Simulation summary

Formula & Symmetry & Case & Functional & Mean atomic volume [Å^3/atom] & experimental value \\
\hline
orthorhombic ZrTa$_2$B$_4$ & Immm & - & r²SCAN & 10.8 & - \\
monoclinic Nb$_3$Mo$_7$ & C2/m & - & r2SCAN+rVV10 & 16.1 & - \\
monoclinic Rb$_8$Li$_8$Mg$_7$RuO$_{16}$ & Cm & - & r²SCAN & 14.2 & - \\
orthorhombic ErSeBr & Pmmn & - & optB86b-vdW & 29.8 & - \\
monoclinic LiH$_5$C$_3$O$_4$ & P2$_1$/c & - & r2SCAN+rVV10 & 8.3 & - \\
monoclinic CuZnGaSe$_3$ & Cm & - & r2SCAN+rVV10 & 21.9 & - \\
monoclinic AgAuTe$_4$ & P2/c & - & r2SCAN+rVV10 & 28.4 & volume = 27.76 Å³/atom (diffraction) \\
rock-salt scandium antimonide & - & - & PBEsol & 24.4 & volume = 25.05 Å³/atom (diffraction) \\
orthorhombic samarium(III) telluride (Sm$_2$Te$_3$) & Immm & - & r2SCAN+rVV10 & 36.8 & - \\
AgMg2AlS4 & Pmn21 & - & r2SCAN+rVV10 & 21.8 & - \\
beta-Mn2V2O7 & C2/m & - & r2SCAN+U & 12.7 & volume = 12.85 Å³/atom (diffraction) \\
monoclinic Li$_5$GeP$_3$ & C2/c & - & r²SCAN & 16.6 & - \\
hexagonal MgPdCd & P6$_3$/mmc & - & r²SCAN & 17.4 & - \\
Cu2ZnSiTe2Se2 & C2 & - & HSE06+D3 & 22.9 & - \\
orthorhombic Al$_2$SiO$_5$ & Cmcm & - & r²SCAN & 9.2 & Al2SiO5 (P-1): volume = 9.13 Å³/atom (diffraction) \\
Ba24PoTe15O72 & P3m1 & - & r²SCAN & 15.4 & - \\
monoclinic Hg$_8$Cd$_3$RhTe$_8$S$_4$ & Cm & - & r2SCAN+rVV10 & 29.9 & - \\
tetragonal Gd$_2$Mo$_2$O$_7$ & I4$_1$/a & - & r2SCAN+U & 12.7 & - \\
C3P4 & P-43m & - & r2SCAN+rVV10 & 10.5 & - \\
BiScSe3 & Pnma & - & r2SCAN+rVV10 & 26.6 & - \\
orthorhombic Ti$_3$FeAs$_2$ & Pmc2$_1$ & - & r²SCAN & 15.1 & - \\
Ta54F & P-4m2 & no spin & r²SCAN & 17.9 & - \\
cubic ZnGa$_5$O$_8$ & F$\bar{4}$3m & - & r²SCAN & 10.6 & - \\
Pb3Ti2O7 & I4/mmm & - & vdW-DF-cx & 13.2 & - \\